Computed values

orthorhombic intermetallic MnFeCo2 (010) surface (space group #44), 8.0 Å thick layer by GGA-PBEsol → work function 4.83 eV
cubic barium disilicide by PET-MAD-S 1.6 (machine-learned potential) → longitudinal speed of sound in a polycrystal 4.758 km/s, transverse speed of sound in a polycrystal 2.764 km/s, elastic Debye temperature 310.9 K; vs experiment: BaSi2 (Pnma): longitudinal speed of sound = 4.1 km/s (measured sound velocity), Debye temperature = 260 K
intermetallic CuAl4, slab cut parallel to the (001) plane, slab thickness ca. 12 Å, Miller indices {311} referred to the underlying cubic lattice by GGA-PBE → density of states within about 0.2 eV of the Fermi level 0.402 states/eV per atom
L11 NiCu (10-10) surface (space group #166), 3.6 Å thick layer by EAM (force field) → surface energy 2.89 J/m²
wurtzite cadmium oxide by GGA-PBEsol → volume 16.0 Å³ per atom; vs experiment: CdO (Fm-3m): volume = 12.95 Å³/atom (diffraction)
SnO (space group Pmn21) by rVV10 → lattice constant a 3.410 Å, lattice constant b 5.887 Å, lattice constant c 3.926 Å, density 5.677 g/cm³, mean distance to the nearest neighbour 2.167 Å, mean spacing of the layers 5.887 Å; vs experiment: SnO (cubic or tetragonal): density = 6.446 g/cm³
cubic intermetallic NbCoPb (110) surface (space group #216), 8.5 Å thick layer by GGA-PBEsol → surface energy 1.99 J/m²
SiGe11 (space group P3m1), Ga substituting for Si, 1 in 4 by r²SCAN+rVV10 (remark: doubtful: it includes the strain energy of another functional's geometry) → substitution energy -0.15 eV